First-principles data

ordered Cd0.5Zn0.5Se (P-4m2, No. 115) | r2SCAN+D3(BJ) | average volume per atom: 25.1 A^3/atom
fcc iridium (Fm-3m, No. 225) | GGA-PBE | incompressibility: 354 GPa; vs experiment: bulk modulus = 341 GPa (fcc, powder, 300 K, XRD in diamond-anvil cell)
MgZn3S3Se (Pm) | GLLB-SC | hole effective mass m_h* harmonically averaged over directions: 0.468 m_e
PbTe (lead(II) telluride) (P6_3/mmc, No. 194), -1.5% biaxial strain in the (0001) plane | GGA-PBE | strain perpendicular to the (0001) plane: 1.323 %
strontium tin titanium oxide Sr2SnTiO6 (I4/m, No. 87), -1% biaxial strain in the (100) plane | LDA | strain-induced change in total energy: 2.830 meV per atom | mean in-plane stress σ_∥ (positive = tensile): -3.758 GPa
La2InAl2Sb (Imm2), -3% biaxial strain in the (001) plane, other dimensions held | GGA-PBEsol | average nearest-neighbor distance: 2.792 Å | shortest Al–X distance (X in the first shell): 2.513 Å | maximum distance from Al to its first-shell neighbors: 2.603 Å
TiCr3O6 (R3) | MACE-MPA-0 (machine-learned potential) | elastic constant C44: 60.92 GPa
Mn-Pt-Ni compound MnPtNi6 (P4/mmm, No. 123) | revPBE | DOS within ~0.2 eV of E_F: 1.380 states/eV per atom | near-E_F spin polarization: -61.63 % | largest local spin magnetic moment μ_spin: 3.374 Bohr magnetons
Co4GeTi (P-6m2, No. 187), at 5 GPa | r²SCAN | DOS within ~0.2 eV of E_F: 0.870 states/eV per atom
SnWS4 (Cm) | optB88-vdW | calculated band gap E_g: 0.00 eV
SiO2 (C2221) | r²SCAN | maximum distance from Si to its first-shell neighbors: 1.614 Å
CaF2-type nickel disilicide, -1.5% uniaxial strain along [110] | GGA-PBEsol | average volume per atom: 13.1 A^3/atom; vs experiment: unstrained NiSi2 (Fm-3m): volume = 13.17 Å³/atom (diffraction)
ScInAl2O6 (R3), -1% biaxial strain in the (10-10) plane | SevenNet-0 (machine-learned potential) | strain-induced change in total energy: 1.851 meV per atom | mean in-plane stress σ_∥ (positive = tensile): -2.904 GPa
LaSi2TaO8 (I-4m2, No. 119) | GGA-PBEsol | elastic constant C33: 452.2 GPa | elastic constant C44: 59.71 GPa
molybdenum titanium selenide MoTi2Se6 (C2/m, No. 12), on the lattice of MoSn2Se6 | rev-vdW-DF2 | DOS within ~0.2 eV of E_F: 0.544 states/eV per atom | near-E_F spin polarization: 62.12 % | largest local spin magnetic moment μ_spin: 1.597 Bohr magnetons
alpha-iron trifluoride | GGA-PBEsol | magnetization M: 0.00 μB per atom
InGaNSb (R3m, No. 160), +1.6% biaxial strain in the (0001) plane | MACE-MPA-0 (machine-learned potential) | strain-induced change in total energy: 3.204 meV per atom | mean in-plane stress σ_∥ (positive = tensile): 1.447 GPa
2H-WSSe | PBE+D3(BJ) | mass density: 8.795 g/cm3 | average nearest-neighbor distance: 2.452 Å | unit-cell edge length a: 3.216 Å | c-axis lattice parameter: 12.44 Å | W-site bond length averaged over the 6 nearest neighbours: 2.472 Å
hcp platinum (P6_3/mmc, No. 194) | GGA-PBEsol (remark: without LO-TO splitting) | highest optical phonon frequency at Γ: 182 1/cm
Sr2TiRuO6 (I4/m), -1.5% uniaxial strain along [001] | r²SCAN | DOS within ~0.2 eV of E_F: 0.203 states/eV per atom | near-E_F spin polarization: -100 % | largest local spin magnetic moment μ_spin: 1.460 Bohr magnetons | strain-induced change in total energy: 2.448 meV per atom | uniaxial stress σ (positive in tension): -4.305 GPa
CaLa2S4 (calcium lanthanum sulphide) (I-42d, No. 122), -1% biaxial strain in the (001) plane | HSE06@PBE | calculated lowest direct band-gap energy E_dir: 3.123 eV; vs experiment: unstrained CaLa2S4 (Th3P4 type, I-43d): band gap = 2.7 eV (powder)
In2GaSb3S9, two-dimensional (2D) nanosheet | PW91 (remark: doubtful) | conduction band minimum below the vacuum level: 4.86 eV
Mg-Ce-Pt-Ag compound Mg4CePtAg2 (R-3m, No. 166), -1.5% uniaxial strain along [11-20], other dimensions held | GGA-PBEsol (remark: doubtful) | DOS within ~0.2 eV of E_F: 1.565 states/eV per atom
β-trisilicon tetranitride | GGA-PBEsol | E_form: -1.26 eV/atom; vs experiment: formation enthalpy = -828 kJ/mol (powder, 298.15 K, fluorine combustion calorimetry)
Au4PF (P-43m, No. 215) | GGA-PBEsol | E_form: 0.05 eV/atom
gold indium germanide Au4InGe (R3, No. 146) | r²SCAN | mass density: 14.04 g/cm3 | average nearest-neighbor distance: 2.731 Å | unit-cell edge length a: 5.463 Å | c-axis lattice parameter: 13.39 Å | Ge-site bond length averaged over the 16 nearest neighbours: 3.258 Å
cesium indium molybdenum sulfide CsInMoS4 (F-43m, No. 216), on the lattice of CsLiMoS4 | HSEsol | calculated band gap E_g: 0.00 eV
Ca2ScTaO6 (Pmm2) | GGA-PBE (remark: doubtful) | m_e*: 0.93 m_e
SiGe (Pmma) | GGA-PBE | maximum distance from Ge to its first-shell neighbors: 2.470 Å
ordered Ge0.5Si0.5O2 (P2_1, No. 4) | GGA-PBE | shortest O–X distance (X in the first shell): 1.623 Å | maximum distance from O to its first-shell neighbors: 1.768 Å
Mn-Pd-Ni compound MnPd2Ni (Pmm2, No. 25), +1.8% shear strain between [100] and [010] | GGA-PBEsol (remark: doubtful) | near-E_F spin polarization: -12.39 %
La2Cr2GeO9 (C2/m) | r²SCAN | magnetization M: 0.29 μB per atom